Calculated properties

Formula  Space group  Case  Functional  Remark  Result  measured
Pt-Au compound Pt3Au  P4/mmm  -  LDA  -  D(E) averaged from about 0.2 eV below to about 0.2 eV above EF 1.532 states/eV per atom; average Fermi velocity 3.174 10⁵ m/s  -
Zn3CdGeO6  R3m  -  r²SCAN  -  theoretical bandgap energy 0.3 eV  -
niobium gold zinc carbide (Nb4AuZnC2)  P-6m2  -  HSE06  -  theoretical bandgap energy 0.0 eV  -
strontium lanthanum niobium oxide (Sr2LaNbO6)  R-3  -  HSE06+BSE  doubtful  binding energy of the lowest Q = 0 exciton 0.975 eV; energy of the first bright exciton 4.300 eV; BSE refractive index at 589 nm 2.190  -
V-Cu compound VCu  P4/mmm  -  optB86b-vdW  -  atomic volume 12 Å^3/atom  -
Nb-Li compound Nb4Li3  P6/mmm  -  HSE06  -  atomic volume 17 Å^3/atom  -
Ca-Zr-Bi compound CaZrBi2  R-3m  uniaxial [1-100] strain of +2.4%  r²SCAN  -  D(E) averaged from about 0.2 eV below to about 0.2 eV above EF 0.216 states/eV per atom; average Fermi velocity 5.467 10⁵ m/s; E_strain 3.154 meV/atom; stress along the uniaxial loading direction (positive for tension) 1.430 GPa  -
ordered CuAl0.5Ga0.5Cl4  C2  -  LDA+U  doubtful: it includes the strain energy of another functional's geometry  excess enthalpy over a mechanical mixture of I-4 CuGaCl4 and I-4 CuAlCl4 0.043 meV/atom  -
barium copper gold fluoride (BaCuAuF6)  C2  -  HSE06  -  maximum atom-resolved spin moment 0.786 μB  -
Mo3Rh2Pt  P4/mmm  -  PBEsol  -  bulk resistivity at room temperature 11 μΩ·cm  -
ordered Mg0.8Zn0.2Se  R3m  uniaxial [1-100] strain of +3%  HSE06  -  lattice constant a 4.253 Å; unit-cell parameter c 50.86 Å; theoretical density 3.562 g cm⁻³; mean distance to the closest neighbouring atom 2.548 Å; d_min(Mg–first shell) 2.567 Å; maximum first-shell bond length around magnesium 2.587 Å  -
BaB2SnO6  R-3  under biaxial strain of -0.5% in the (0001) plane  r²SCAN  -  static dielectric constant κ 10  unstrained BaB2SnO6 (dolomite type, R-3): static permittivity = 8.5 (ceramic, at 1 MHz)
Cu2SiSTeSe  P21  -  PET-MAD-S 1.6 (machine-learned potential)  -  G_VRH 28.24 GPa; VRH-averaged elastic modulus E 74.33 GPa; Poisson's ratio from the Hill-averaged bulk and shear moduli 0.316; longitudinal acoustic velocity (polycrystalline average) 4.509 km s⁻¹; isotropic aggregate VS 2.339 km s⁻¹; elastic Debye temperature θD 282.0 K  -
ordered Sc0.25Ga0.25Al0.5N  Cm  -  SevenNet-l3i5+D3(BJ) (machine-learned potential)  -  ΔEf -1.3 eV atom⁻¹  -
ZrNb2Al  P4/mmm  -  HSE06  doubtful  average Fermi velocity 4.160 10⁵ m/s  -
La2VAsO8  I-4m2  -  PBEsol  -  CBM effective mass 2.37 mₑ  -
Cs2SrCaI6  Fm-3m  -  PET-MAD-S 1.6 (machine-learned potential)  -  G_VRH 7.34 GPa; VRH-averaged elastic modulus E 18.87 GPa; elastic stiffness constant C11 34.47 GPa; elastic stiffness constant C12 4.66 GPa; elastic stiffness constant C44 4.38 GPa; Poisson's ratio from the Hill-averaged bulk and shear moduli 0.285  -
ordered AlAs0.4Sb0.6  R3m  -  GW (G₀W₀@HSE06)  -  theoretical bandgap energy 1.7 eV  -
La-Pt-Cu compound LaPt2Cu  Cmmm  -  r²SCAN  -  theoretical bandgap energy 0.0 eV  -
AlB2-type HfB2  P6/mmm  -  LDA  -  atomic volume 10 Å^3/atom  volume = 9.90 Å³/atom (diffraction)
PbSbO2Br  P2_1/m  -  LDA  -  atomic volume 21 Å^3/atom  -
monoclinic Nb6C5  C2/m  -  LDA  -  D(E) averaged from about 0.4 eV below to about 0.4 eV above EF 0.361 states/eV per atom  -
Cu-In compound CuIn2  Fm-3m  -  HISS  without LO-TO splitting  ω_max(Γ) 155 cm^-1  -
strontium lead sulfide (Sr2PbS4)  P2_1/m  -  r²SCAN  -  CBM effective mass 0.48 mₑ  -